Calculated properties

* Ba₂Sr₂Pd in No. 123: AM05 volume 44.0 Å³/atom
* CaPdRhGe2 in I-4m2: r2SCAN meta-GGA volume 18.2 Å³/atom
* zinc-blende ZnSe in F-43m, -1.5% uniaxial strain along [111]: r2SCAN meta-GGA volume 22.5 Å³/atom; vs lab value: unstrained ZnSe (F-43m): volume = 22.55 Å³/atom (diffraction)
* Na₂CdO₂ in No. 139: r2SCAN+rVV10 volume 14.9 Å³/atom
* chalcopyrite AgGaSe₂: DFT-LDA volume 23.8 Å³/atom; vs lab value: volume = 24.42 Å³/atom (diffraction)
* Y₂Au₂Ga in No. 65: PET-MAD-S 1.6 (machine-learned potential) volume 22.1 Å³/atom
* Ge2TeSe6 in C2/m: r2SCAN+rVV10 volume 24.5 Å³/atom
* MgZnSi₂As₄ in No. 7: DFT-LDA volume 21.9 Å³/atom
* Ba₃Se₂Te in No. 164: r2SCAN meta-GGA volume 39.0 Å³/atom
* GeSiC₂ in No. 187, +0.5% uniaxial strain along [11-20]: HSE06+D3(BJ) volume 14.0 Å³/atom
* BaSr2Al4O9 in R-3m: r2SCAN meta-GGA volume 11.3 Å³/atom
* TaTiMo₃ in No. 107: r2SCAN meta-GGA volume 16.1 Å³/atom
* Cd₃ZnS₃Te in No. 156, +3% biaxial strain in the (0001) plane: DFT (PBEsol) volume 26.3 Å³/atom
* NiPtF₆ in No. 148, -0.75% biaxial strain in the (10-10) plane: SevenNet-0 (machine-learned potential) volume 12.8 Å³/atom; vs lab value: unstrained NiPtF6 (R-3): volume = 12.00 Å³/atom (diffraction)
* RbH in No. 194: DFT-LDA volume 23.4 Å³/atom; vs lab value: RbH (Fm-3m): volume = 27.35 Å³/atom (298 K, diffraction)
* Ta₆CSb in No. 148: MACE-MPA-0 (machine-learned potential) volume 16.9 Å³/atom
* Pt₂AgZn in No. 123: HSE06 hybrid DFT volume 15.2 Å³/atom
* NiCu₂ in No. 139, -0.8% uniaxial strain along [110]: DFT (PBEsol) volume 10.9 Å³/atom
* MgRuO₄F in No. 12: r2SCAN meta-GGA volume 15.0 Å³/atom
* WAu₃ in No. 47: SG4 volume 16.5 Å³/atom
* TiZr₂Zn₃ in No. 123: r2SCAN+rVV10 volume 17.1 Å³/atom
* WMo₂Ru₅ in No. 42: r2SCAN meta-GGA volume 14.3 Å³/atom
* Ca₂CoO₃ in No. 71: r2SCAN meta-GGA volume 12.2 Å³/atom; vs lab value: Ca2CoO3 (Cm): volume = 19.71 Å³/atom (diffraction)
* CaSiN₂ in No. 122: DFT (PBEsol) volume 11.9 Å³/atom; vs lab value: CaSiN2 (Pbca): volume = 12.11 Å³/atom (150 K, diffraction)